{"formula": "RuNi", "sg": "R-3m", "xc": "optB88-vdW", "volume [Å³/atom]": 12.5}
{"formula": "Pd", "sg": "Fm-3m", "xc": "DFT (PBEsol)", "density [g/cm³]": 12.16, "mean distance to the nearest neighbour [Å]": 2.739, "lattice constant a [Å]": 3.873, "mean distance from the Pd site to its 12 nearest neighbours [Å]": 2.739, "experiment": "density = 12.02 g/cm³ (at STP), a = 3.89 Å (fcc, 298 K)"}
{"formula": "WAsF", "sg": "P-6m2, hexagonal", "xc": "LAK", "remark": "doubtful: it includes the strain energy of another functional's geometry", "formation energy [eV/atom]": -0.40}
{"formula": "Li2LaBiS4", "sg": "C2/m, monoclinic", "xc": "DFT (PBEsol)", "remark": "doubtful", "hole mass (harmonic mean over directions) [m_e]": 0.480}
{"formula": "Mn2SeO4", "sg": "Fddd, orthorhombic", "xc": "PBE+U", "formation energy [eV/atom]": -1.42}
{"formula": "Ba2RuTaO6", "sg": "Fm-3m, cubic", "case": "[001] axis strained uniaxially by +2%", "xc": "DFT (PBEsol)", "volume [Å³/atom]": 13.2}
{"formula": "CsPbI2Br perovskite", "sg": "P4/mmm, tetragonal", "xc": "revPBE+D3(BJ)", "volume [Å³/atom]": 46.6, "experiment": "CsPbI2Br (P21/m): volume = 48.16 Å³/atom (295 K, diffraction)"}
{"formula": "Sr2ZrTiO6", "sg": "P4/mmm, tetragonal", "xc": "SCAN", "remark": "doubtful: it includes the strain energy of another functional's geometry", "formation energy [eV/atom]": -3.57}
{"formula": "ordered Sn0.5Ge0.5N", "sg": "Ima2, orthorhombic", "case": "under biaxial strain of -0.5% in the (001) plane", "xc": "PBE+D3", "hole mass (harmonic mean over directions) [m_e]": 0.618}
{"formula": "Ti2NF2Br", "sg": "Pmmm, orthorhombic", "xc": "DFT (PBEsol)", "lattice constant a [Å]": 3.105, "lattice constant b [Å]": 3.893, "lattice constant c [Å]": 6.977, "density [g/cm³]": 4.482, "mean distance to the nearest neighbour [Å]": 2.093}
{"formula": "lithium metaniobate", "sg": "R3m, rhombohedral", "xc": "DFT (PBE)", "remark": "without LO-TO splitting", "highest zone-center phonon frequency [cm-1]": 694, "experiment": "LiNbO3 (R-3): highest zone-centre phonon = 738 cm⁻¹ (powder, Raman scattering)"}
{"formula": "Ni6BSi2", "sg": "P-62m, hexagonal", "case": "[0001] axis strained uniaxially by +1.6%", "xc": "PET-MAD-S 1.6 (machine-learned potential)", "energy relative to the unstrained cell [meV/atom]": 0.492, "uniaxial stress, positive in tension [GPa]": 0.966}
{"formula": "ZrNb2N3", "sg": "P4/mmm", "xc": "PET-OMat-S (machine-learned potential)", "volume [Å³/atom]": 11.4}
{"formula": "Ba3SrNb2O9", "sg": "P-3m1, trigonal", "case": "[0001] axis strained uniaxially by +1%", "xc": "DFT (PBEsol)", "mean transverse strain [%]": -0.230}
{"formula": "mercury(II) sulfide", "sg": "P63mc, hexagonal", "case": "[11-20] axis strained uniaxially by +2%", "xc": "SevenNet-l3i5 (machine-learned potential)", "energy relative to the unstrained cell [meV/atom]": 1.296, "uniaxial stress, positive in tension [GPa]": 0.772}
{"formula": "PbSi5", "sg": "P-1, triclinic", "xc": "DFT-LDA", "calculated band gap [eV]": 0.00}
{"formula": "TiSiC2", "sg": "P63mc, hexagonal", "xc": "PET-OMAD-S (machine-learned potential)", "elastic constant C44 [GPa]": 43.47, "Poisson's ratio (Hill average)": 0.320, "longitudinal speed of sound in a polycrystal [km/s]": 8.838, "transverse speed of sound in a polycrystal [km/s]": 4.552, "elastic Debye temperature [K]": 669.5}
{"formula": "TiMoSe3Te", "sg": "P3m1, trigonal", "xc": "rSCAN", "remark": "doubtful: it includes the strain energy of another functional's geometry", "formation energy [eV/atom]": -0.81}
{"formula": "ordered Mg0.25Zn0.75O", "sg": "P-43m, cubic", "case": "[001] axis strained uniaxially by +3%", "xc": "DFT (PBEsol)", "remark": "doubtful", "uniaxial stress, positive in tension [GPa]": 1.884}
{"formula": "scandium orthoaluminate", "sg": "P63/mmc, hexagonal", "xc": "DFT (PBEsol)", "lowest optical phonon at the zone centre (negative if imaginary) [cm⁻¹]": 133.9, "mean electronic relative permittivity": 4.101, "long-wavelength refractive index (mean over directions)": 2.025, "birefringence (extraordinary less ordinary index)": -0.086}
{"formula": "cubic monostrontium ruthenate", "sg": "Pm-3m, cubic", "xc": "WC", "density of states within about 0.2 eV of the Fermi level [states/eV per atom]": 0.594, "spin polarisation near the Fermi level [%]": 8.12, "largest spin moment on one atom [μB]": 0.838, "experiment": "SrRuO3 (Pnma): ordered moment = 1.4 μB (for Ru, at a low temperature, by neutron diffraction, on a powder)"}
{"formula": "Ga2AlSb3", "sg": "I-4m2", "xc": "MACE-MPA-0 (machine-learned potential)", "shear modulus (Hill average) [GPa]": 25.60, "Young's modulus (Hill average) [GPa]": 65.70, "elastic constant C11 [GPa]": 91.93, "elastic constant C12 [GPa]": 20.36, "elastic constant C13 [GPa]": 39.73, "elastic constant C33 [GPa]": 71.01}
{"formula": "LiNbS3", "sg": "R3c, rhombohedral", "case": "under biaxial strain of +0.5% in the (0001) plane", "xc": "PET-OMAD-S (machine-learned potential)", "volume [Å³/atom]": 18.9}
{"formula": "Sn4Ge7Si", "sg": "P3m1, trigonal", "xc": "PET-OMAD-S (machine-learned potential)", "remark": "without LO-TO splitting", "highest zone-center phonon frequency [cm-1]": 352}